{"compound": "cubic TaKO3", "system": "external pressure of 4 GPa", "method": "GW (G0W0@PBE)", "calculated band gap [eV]": 3.34, "experimental value": "TaKO3 (Pm-3m) at ambient pressure: band gap = 3.4 eV"}
{"compound": "AgSrTeF", "space_group": "No. 129", "method": "PBEsol", "mean electron mass [electron masses]": 0.21}
{"compound": "NbAs", "space_group": "No. 109", "system": "external pressure of 5 GPa", "method": "PBEsol", "shear modulus (Hill average) [GPa]": 100.7, "Young's modulus (Hill average) [GPa]": 258.5, "elastic constant C11 [GPa]": 319.3, "elastic constant C12 [GPa]": 177.2, "elastic constant C13 [GPa]": 141.3, "elastic constant C33 [GPa]": 257.1}
{"compound": "YGa2", "space_group": "P6/mmm", "system": "+3.6% biaxial strain in the (0001) plane", "method": "PET-OMAD-S (machine-learned potential)", "energy relative to the unstrained cell [meV/atom]": 19.31, "mean in-plane stress, positive in tension [GPa]": 2.563}
{"compound": "B3Sb2As", "space_group": "No. 44", "method": "LDA", "mean electron mass [electron masses]": 0.30}
{"compound": "rocksalt CaO", "space_group": "No. 225", "system": "under uniaxial strain of +1.6% in the [111] direction", "method": "rigid-ion Morse (force field)", "volume [Å³ per atom]": 13.7, "experimental value": "unstrained CaO (Fm-3m): volume = 13.92 Å³/atom (298 K, diffraction)"}
{"compound": "Al2BP3", "space_group": "I-4m2", "system": "+1% uniaxial strain along [100], other dimensions held", "method": "LDA", "hole mass (harmonic mean over directions) [m_e]": 0.333}
{"compound": "AlBP2", "space_group": "No. 115", "system": "(110) in-plane biaxial strain of -2.25%", "method": "PBEsol", "shear modulus (Hill average) [GPa]": 75.01, "Young's modulus (Hill average) [GPa]": 188.2, "energy relative to the unstrained cell [meV/atom]": 11.03, "mean in-plane stress, positive in tension [GPa]": -4.997, "Poisson's ratio (Hill average)": 0.255}
{"compound": "ordered Zr0.5Hf0.5N", "space_group": "No. 166", "system": "using the ZrTiN2 cell parameters", "method": "PBEsol", "mean distance to the nearest neighbour [Å]": 2.183, "mean distance from the Hf site to its 6 nearest neighbours [Å]": 2.170}
{"compound": "zinc-blende GaAs", "space_group": "F-43m", "system": "+1.2% uniaxial strain along [110]", "method": "PET-OMAD-S (machine-learned potential)", "lowest optical phonon at the zone centre (negative if imaginary) [cm⁻¹]": 251.9}
{"compound": "GaInScN3", "space_group": "No. 156", "method": "PBEsol on HSE06 bands + spin-orbit coupling", "electron mobility at 300 K (mean over directions) [cm²/(V s)]": 272.9, "electron mobility at 300 K (in the basal plane) [cm²/(V s)]": 261.8, "electron mobility at 300 K (along c) [cm²/(V s)]": 295.1, "electron mobility at 300 K (in the strained plane, on average) [cm²/(V s)]": 261.8, "electron mobility at 300 K (normal to the strained plane) [cm²/(V s)]": 295.1, "hole mobility at 300 K (mean over directions) [cm²/(V s)]": 81.75}
{"compound": "RuIr", "space_group": "P4/mmm", "method": "r²SCAN", "volume [Å³ per atom]": 13.8}
{"compound": "antifluorite Li2S", "system": "(111) in-plane biaxial strain of -1.2%", "method": "HSE06@PBE", "calculated band gap [eV]": 4.29}
{"compound": "Al2InP2As", "space_group": "No. 119", "method": "PBEsol", "density [g/cm³]": 3.714, "mean distance to the nearest neighbour [Å]": 2.421, "lattice constant a [Å]": 4.009, "lattice constant c [Å]": 17.00, "mean distance from the In site to its 4 nearest neighbours [Å]": 2.528}
{"compound": "rocksalt KBr", "space_group": "No. 225", "method": "PBEsol", "volume [Å³ per atom]": 35.2, "experimental value": "volume = 35.94 Å³/atom (diffraction)"}
{"compound": "fluorite-type NiSi2", "system": "under uniaxial strain of -1.5% in the [001] direction", "method": "PET-OMat-S (machine-learned potential)", "energy relative to the unstrained cell [meV/atom]": 0.772, "uniaxial stress, positive in tension [GPa]": -1.251}
{"compound": "ordered Cd0.5Zn0.5S0.5Se0.5", "space_group": "No. 160", "method": "PBEsol", "shear modulus (Hill average) [GPa]": 21.50, "Young's modulus (Hill average) [GPa]": 57.70, "elastic constant C11 [GPa]": 90.16, "elastic constant C12 [GPa]": 42.23, "elastic constant C13 [GPa]": 42.71}
{"compound": "LiTi2", "space_group": "No. 194", "method": "PBEsol", "net moment [μB per atom]": 0.39}
{"compound": "Ge3C", "space_group": "P-4m2", "method": "PBE", "volume [Å³ per atom]": 17.6}
{"compound": "ordered ZnS0.5Se0.5", "space_group": "No. 115", "system": "(001) in-plane biaxial strain of +3%", "method": "PBE+D3(BJ)", "volume [Å³ per atom]": 21.4}
{"compound": "BN", "space_group": "F-43m", "system": "-3% biaxial strain in the (001) plane", "method": "revTPSS", "volume [Å³ per atom]": 5.7, "experimental value": "unstrained BN (F-43m): volume = 5.91 Å³/atom (diffraction)"}
{"compound": "ordered Mg0.5Cd0.5S", "space_group": "No. 115", "system": "(001) in-plane biaxial strain of +1%", "method": "GW (G0W0@PBE)", "calculated smallest direct gap [eV]": 3.331}
{"compound": "In3Nb", "space_group": "No. 225", "method": "PBEsol", "remark": "doubtful: the cell and its end members may not have kept one structure", "energy of mixing from Nb and In in the Im-3m structure [meV/atom]": 506.8}
{"compound": "ordered Mg0.5Hg0.5S", "space_group": "No. 115", "system": "ε = -3% along [001], all other strain components zero", "method": "MS2", "hole mass (harmonic mean over directions) [m_e]": 0.428, "energy relative to the unstrained cell [meV/atom]": 4.990, "uniaxial stress, positive in tension [GPa]": -2.041}
{"compound": "NbZr3C4", "space_group": "No. 221", "method": "PET-OMAD-S (machine-learned potential)", "bulk modulus [GPa]": 227}
{"compound": "zinc-blende AlAs", "space_group": "F-43m", "system": "-1.5% uniaxial strain along [110]", "method": "AM05", "calculated band gap [eV]": 1.29, "experimental value": "unstrained AlAs (cubic, F-43m): band gap = 2.16 eV (indirect)"}
{"compound": "PbBa3Se4", "space_group": "No. 221", "method": "PBEsol", "density [g/cm³]": 5.768, "mean distance to the nearest neighbour [Å]": 3.228, "lattice constant a [Å]": 6.457, "mean distance from Ba to its 6 nearest neighbours [Å]": 3.228, "mean distance from Pb to its 6 nearest neighbours [Å]": 3.228}
{"compound": "LiF", "space_group": "No. 225", "method": "GW (G0W0@PBE)", "calculated smallest direct gap [eV]": 13.53, "experimental value": "band gap = 13.7 eV (rock salt, mostly low-temperature values)"}
{"compound": "In2NAs", "space_group": "No. 115", "method": "PBEsol", "remark": "doubtful", "density of states within about 0.2 eV of the Fermi level [states/eV per atom]": 0.160}
{"compound": "NbTiC", "space_group": "No. 156", "method": "r²SCAN", "remark": "without LO-TO splitting", "top optical phonon [cm⁻¹]": 612}
{"compound": "AgNO3", "space_group": "No. 167", "system": "using the NaNO3 cell parameters", "method": "HSE06@PBE", "calculated band gap [eV]": 3.23}
{"compound": "anatase HfO2", "space_group": "No. 141", "method": "PBEsol", "shear modulus (Hill average) [GPa]": 50.00, "Young's modulus (Hill average) [GPa]": 138.3, "elastic constant C11 [GPa]": 380.1, "elastic constant C12 [GPa]": 107.2, "elastic constant C13 [GPa]": 148.8, "experimental value": "HfO2 (P21/c): shear modulus = 109.2 GPa (powder, sonic resonance at room temperature); HfO2 (monoclinic, P21/c): Young's modulus = 240 GPa (298 K)"}